With Tersoff (force field), we obtain for ZnO (F-43m) ((001) biaxial strain, ε = +1.5%) a volume of 11.9 Å³/atom. Measurements on unstrained ZnO (P63mc) find a volume of 11.90 Å³/atom (298 K, diffraction). Calculations on rock salt PbSe (P = 6 GPa) with B3PW91 yield a calculated band gap of 0.33 eV. In the lab, PbSe (Fm-3m) at ambient pressure shows a band gap of 0.26 eV (295 K, optical absorption edge). With DFT (PBEsol), we obtain for NbMo2Pt (P42/mmc) a bulk modulus of 265 GPa. Calculations on rock salt NaCl (Fm-3m) (ε_[110] = +0.8%, uniaxial) with PBE+D3(BJ) yield a calculated smallest direct gap of 5.058 eV. As measured, unstrained NaCl (Fm-3m) has a band gap of 8.5 eV. With WC, we obtain for C15 ZrW2 an energy of formation of -0.14 eV/atom. With DFT-LDA, we obtain for Si2N2O (Cmc21) (at 3 GPa) a volume of 11.5 Å³/atom. As measured, Si2N2O (Cmc21) at ambient pressure has a volume of 11.70 Å³/atom (diffraction). With optB88-vdW, we obtain for bcc Li a volume of 19.9 Å³/atom. In the lab, it shows a volume of 21.63 Å³/atom (293 K, diffraction). With DFT (PBEsol), we obtain for rhombohedral BaTiO3 (ε_[0001] = +1.5%, uniaxial) (remark: without LO-TO splitting) a top optical phonon of 529 cm-1. Experiment gives unstrained BaTiO3 (R3m) a highest zone-centre phonon of 522 cm⁻¹ (single crystal, Raman scattering). With r2SCAN meta-GGA, we obtain for TaTiC (R3m) a density of states within about 0.2 eV of the Fermi level of 0.649 states/eV per atom and a mean Fermi velocity of 3.779 10⁵ m/s. With DFT (PBEsol), we obtain for cubic CdTe ((001) biaxial strain, ε = +0.5%) a mean electron mass of 0.05 m_e. As measured, unstrained CdTe (cubic, F-43m) has an electron mass of 0.096 m_e. With GFN1-xTB (tight binding), we obtain for B20 CoSi (P213) (P = 1.5 GPa) a volume of 11.4 Å³/atom. With PBEsol+D3(BJ), we obtain for ordered K2Te0.25Se0.75 (Pm-3m) a mean electron mass of 0.30 m_e. With DFT (PBEsol), we obtain for RuAgCu2 (I-4m2) a volume of 13.3 Å³/atom. Calculations on cubic Cs2AgInBr6 (same cell size and shape as Cs2AgBiBr6) with r2SCAN meta-GGA yield a bulk modulus of 17 GPa. With DFT-LDA, we obtain for TaW (P4/nmm) a density of states within about 0.2 eV of the Fermi level of 0.591 states/eV per atom and a mean Fermi velocity of 7.354 10⁵ m/s. Calculations on In2AlAs3 (Imm2) with DFT (PBEsol) (remark: without LO-TO splitting) yield a top optical phonon of 338 cm-1.